Simulation summary

In the lab, C14H22CuN4 (P-1) shows a = 7.916, b = 8.889, c = 10.77 Å (single crystal, 173 K, single-crystal diffraction, on the paper's own axes).
Task: estimate the r2SCAN+D3(BJ) result for triclinic C14H22CuN4 (No. 2) (under 0.5 GPa) (remark: doubtful: two programs disagree under rVV10).
Answer: unit-cell parameter a 7.193 Å

Task: estimate the r²SCAN result for monoclinic Ti2CuAl (No. 11) (+1.2% axial strain in the [100] direction).
Answer: unit-cell parameter a 5.724 Å, length of lattice vector b 2.882 Å, cell length c 7.916 Å, mass per unit volume 5.065 g/cm³, mean NN distance 2.624 Å and shortest Cu–neighbor distance in the first coordination shell 2.506 Å

Q: What does r²SCAN give for orthorhombic WIr5 (No. 38)?
A: The unit-cell parameter a is 4.398 Å, the length of lattice vector b is 2.758 Å, the cell length c is 14.35 Å, the mass per unit volume is 21.84 g/cm³, the mean NN distance is 2.709 Å and the shortest W–neighbor distance in the first coordination shell is 2.712 Å.

Q: What does HSE give for rhombohedral Lu8O8H7F (No. 160) (under 15 GPa)?
A: The unit-cell parameter a is 7.184 Å, the cell length c is 17.45 Å, the mass per unit volume is 9.925 g/cm³, the mean NN distance is 2.130 Å, the shortest H–neighbor distance in the first coordination shell is 2.124 Å and the maximum first-shell H–neighbour separation r_max is 2.542 Å.

Q: What does r²SCAN give for tetragonal BaZnIn6 (No. 123)?
A: The unit-cell parameter a is 5.028 Å, the cell length c is 8.765 Å, the mass per unit volume is 6.681 g/cm³ and the mean NN distance is 2.998 Å.

Q: What does r²SCAN give for Co2Pd3Ni3 (Pm)?
A: The unit-cell parameter a is 5.178 Å, the length of lattice vector b is 3.713 Å, the cell length c is 5.695 Å, the mass per unit volume is 10.26 g/cm³, the mean NN distance is 2.512 Å and the conventional unit-cell parameter β is 115.0 degrees.

Task: estimate the r²SCAN result for orthorhombic In2B2NAs3 (No. 38).
Answer: unit-cell parameter a 2.740 Å, length of lattice vector b 7.386 Å, cell length c 14.31 Å, mass per unit volume 5.619 g/cm³, mean NN distance 2.029 Å and shortest N–neighbor distance in the first coordination shell 1.493 Å

In experiments on La2NiGa10 (I4/mmm), a = 4.292, c = 26.41 Å (Ce2NiGa10 type).
Task: estimate the GGA-PBE result for La2NiGa10 (I4/mmm).
Answer: unit-cell parameter a 4.380 Å and cell length c 26.43 Å

Task: estimate the r²SCAN result for Lu2NBi (P4/nmm).
Answer: unit-cell parameter a 4.430 Å, cell length c 8.882 Å, mass per unit volume 10.91 g/cm³, mean NN distance 2.440 Å, shortest N–neighbor distance in the first coordination shell 2.160 Å and maximum first-shell N–neighbour separation r_max 2.309 Å

Experimentally, SrHgGeSe4 (Ama2) has a = 10.838, b = 10.746, c = 6.638 Å (293 K, diffraction, on the paper's own axes) and a density of 5.814 g/cm³ (orthorhombic, 153 K, calculated from the unit cell).
Task: estimate the r²SCAN result for orthorhombic SrHgGeSe4 (No. 40).
Answer: unit-cell parameter a 10.95 Å, length of lattice vector b 10.86 Å, cell length c 6.721 Å, mass per unit volume 5.624 g/cm³ and mean NN distance 2.512 Å

Q: What does r2SCAN+rVV10 give for Pb5GeO8 (P-1) (-2% biaxial strain in the (001) plane)?
A: The unit-cell parameter a is 5.125 Å, the length of lattice vector b is 5.349 Å, the cell length c is 8.185 Å, the mass per unit volume is 9.401 g/cm³, the mean NN distance is 2.037 Å and the shortest Pb–neighbor distance in the first coordination shell is 2.141 Å.

Task: estimate the r²SCAN result for monoclinic Ba3SrAu2O (No. 12) (+0.5% axial strain in the [010] direction).
Answer: unit-cell parameter a 7.284 Å, length of lattice vector b 16.99 Å, cell length c 4.979 Å, mass per unit volume 6.715 g/cm³, mean NN distance 2.885 Å and shortest Sr–neighbor distance in the first coordination shell 2.490 Å

Task: estimate the r²SCAN result for rhombohedral Co3AsO8 (No. 166) (under 10 GPa).
Answer: unit-cell parameter a 5.454 Å, cell length c 13.45 Å, mass per unit volume 5.459 g/cm³, mean NN distance 1.831 Å, shortest O–neighbor distance in the first coordination shell 1.821 Å and maximum first-shell O–neighbour separation r_max 1.875 Å

When InS (Pnnm) is measured, a = 4.443, b = 10.642, c = 3.94 Å (diffraction, on the paper's own axes). When unstrained InS (orthorhombic, Pnnm) is measured, the density is 5.2 g/cm³ (298 K).
Q: What does HSE give for orthorhombic InS (No. 58) (+1.5% axial strain in the [001] direction)?
A: The unit-cell parameter a is 4.836 Å, the length of lattice vector b is 10.56 Å, the cell length c is 4.014 Å, the mass per unit volume is 4.758 g/cm³, the mean NN distance is 2.514 Å and the shortest In–neighbor distance in the first coordination shell is 2.514 Å.

Task: estimate the GGA-PBEsol result for tetragonal Sc5Co4Sn (No. 123).
Answer: unit-cell parameter a 3.066 Å, cell length c 17.06 Å, mass per unit volume 5.998 g/cm³ and mean NN distance 2.701 Å

Task: estimate the r²SCAN result for orthorhombic Ca2HfNb3Ir4 (No. 21) (under 2 GPa).
Answer: unit-cell parameter a 6.289 Å, length of lattice vector b 10.44 Å, cell length c 6.290 Å, mass per unit volume 10.51 g/cm³, mean NN distance 2.724 Å and shortest Hf–neighbor distance in the first coordination shell 2.637 Å